Computed values

NaAgClBr in R3m by MACE-MPA-0 (machine-learned potential) => cell volume per atom 24.8 Å3/atom
Sn2CO2 in I-4m2, at 3 GPa by DFT (PBE) => cell volume per atom 14.4 Å3/atom
TaNi2 in I4/mmm, at 15 GPa by r2SCAN meta-GGA => cell volume per atom 12.2 Å3/atom; vs lab value: TaNi2 (I4/mmm) at ambient pressure: volume 13.11 Å³/atom (diffraction)
hexagonal praseodymium sesquioxide, +2% biaxial strain in the (10-10) plane by MACE-MPA-0 (machine-learned potential) => cell volume per atom 16.3 Å3/atom; vs lab value: unstrained Pr2O3 (P321): volume 15.40 Å³/atom (diffraction)